{"compound": "PbTiO₄", "space_group": "Cmmm, no. 65", "system": "biaxial ε_∥ = +1.2%, (001) plane", "method": "PET-MAD-S 1.6 (machine-learned potential)", "elastic strain energy [meV/atom]": 2.846, "mean in-plane stress σ_∥ (positive = tensile) [GPa]": 3.083}
{"compound": "TaInPCl", "system": "two-dimensional structure, in-plane ε_xx = ε_yy = +1.5%", "method": "LDA", "remark": "doubtful", "ionization potential (IP) [eV]": 4.34}
{"compound": "AgSb₂Au", "space_group": "Cmmm, no. 65", "system": "at 4.5 gigapascals", "method": "LDA", "maximum first-shell bond length around antimony [Å]": 3.133, "ΔV/V [%]": -4.803}
{"compound": "MnFe₂Au", "space_group": "Pmm2, no. 25", "method": "LDA", "remark": "not the ground state", "net magnetic moment μ [μB/atom]": 2.18}
{"compound": "ZrTi3S8", "space_group": "C222", "system": "-1.5% biaxial strain in the (001) plane", "method": "GFN1-xTB (tight binding)", "theoretical E_g [eV]": 0.27}
{"compound": "WMoSi4", "space_group": "Cmme", "system": "-2% biaxial strain in the (010) plane", "method": "WC", "electronic DOS in a window of about ±0.4 eV centered on the Fermi energy [states/eV per atom]": 0.126}
{"compound": "MnNi", "space_group": "Amm2", "system": "+3% uniaxial strain along [010]", "lab value": "unstrained MnNi (P4/mmm): volume = 11.89 Å³/atom (diffraction)", "method": "PET-OMat-S (machine-learned potential)", "cell volume per atom [Å^3/atom]": 11.0}
{"compound": "K2PtCl6-type rubidium hafnium chloride", "method": "HSE06", "theoretical E_g (direct) [eV]": 5.534}
{"compound": "Fe₅CoNi₄", "space_group": "P2/m, no. 10", "system": "biaxial ε_∥ = +0.5%, (001) plane", "method": "PET-OMat-S (machine-learned potential)", "elastic strain energy [meV/atom]": 0.628, "mean in-plane stress σ_∥ (positive = tensile) [GPa]": 1.755}
{"compound": "Ca₂InTaO₆", "space_group": "P4/mmm, no. 123", "method": "PBE", "E_form [eV/atom]": -2.46}
{"compound": "h-BN-type magnesium oxide", "lab value": "MgO (Fm-3m): volume = 9.34 Å³/atom (diffraction)", "method": "SevenNet-l3i5 (machine-learned potential)", "cell volume per atom [Å^3/atom]": 11.4}
{"compound": "ordered InP₀.₂Sb₀.₈", "space_group": "R3m, no. 160", "system": "-2.25% uniaxial strain parallel to [0001]", "method": "r2SCAN", "remark": "doubtful", "electronic DOS in a window of about ±0.2 eV centered on the Fermi energy [states/eV per atom]": 0.035}